Calculated properties

DFT-HSE06 run on RbLaSe4 (space group P4/nbm) finished: calculated band gap = 1.59 eV
DFT-HSE06 run on monoclinic K2InPuCl8 (space group P2/m) finished: calculated band gap = 3.45 eV
DFT-HSE06 run on hexagonal Ta5S8 (space group P6_3/mmc) finished: calculated band gap = 0.00 eV
DFT-HSE06 run on tetragonal Pb4Ga4GeS12 (space group P-42_1c) finished: calculated band gap = 3.13 eV; vs experimental value: band gap 2.35 eV (tetragonal, approximate)
GW (G₀W₀@r2SCAN) run on δ′-SrSiO3 (space group P21/c) finished: calculated band gap = 7.85 eV
DFT-HSE06 run on Li2TlBi (space group Fm-3m) finished: calculated band gap = 0.00 eV
DFT-HSE06 run on Ba2FeSbS5 (space group Pnma) finished: calculated band gap = 2.26 eV; vs experimental value: band gap 0.95 eV (orthorhombic Pnma, powder, UV-vis-NIR absorption)
DFT-HSE06 run on tetragonal Rb2KRuOF5 (space group I4mm) finished: calculated band gap = 3.31 eV
DFT-HSE06 run on tetragonal Ba4CaZr5O15 (space group P4/m) finished: calculated band gap = 4.72 eV
DFT-HSE06 run on trigonal Bi4MgTe7 (space group P-3m1) finished: calculated band gap = 0.98 eV
DFT-HSE06 run on orthorhombic AlSbSe3 (space group Cmc2_1) finished: calculated band gap = 2.01 eV
DFT-HSE06 run on benitoite-type BaSi4O9 finished: calculated band gap = 6.19 eV
DFT-HSE06 run on monoclinic copper(I) sulfate (Cu2SO4) (space group C2/c) finished: calculated band gap = 3.05 eV
DFT-HSE06 run on monoclinic SrCaLaBiO6 (space group Pc) finished: calculated band gap = 3.93 eV
DFT-HSE06 run on orthorhombic silica (SiO2) (space group Imma) finished: calculated band gap = 7.27 eV; vs experimental value: SiO2 (quartz, P3121): band gap 9.0 eV (approximate)
DFT-HSE06 run on TiRh4Pt4 (space group Cm) finished: calculated band gap = 0.00 eV
DFT-HSE06 run on orthorhombic Li5NAt2 (space group Immm) finished: calculated band gap = 2.76 eV
DFT-HSE06 run on rhombohedral barium hexafluorostannate (BaSnF6) (space group R-3m) finished: calculated band gap = 7.57 eV
DFT-HSE06 run on Tl2SiSe3 (space group P-1) finished: calculated band gap = 2.04 eV; vs experimental value: Tl2SiSe3 (phase not stated): band gap 2.1 eV
DFT-HSE06 run on trigonal CaUNbO6 (space group P-31c) finished: calculated band gap = 3.36 eV
DFT-HSE06 run on Pb(OH)Br (space group Pnma) finished: calculated band gap = 4.11 eV
DFT-r2SCAN run on monoclinic Ag8Te2S (space group C2/m) finished: calculated band gap = 0.00 eV
DFT-HSE06 run on cubic LiZrNiAl (space group F-43m) finished: calculated band gap = 1.10 eV
DFT-HSE06 run on cubic NaNpF6 (space group Fm-3m) finished: calculated band gap = 3.50 eV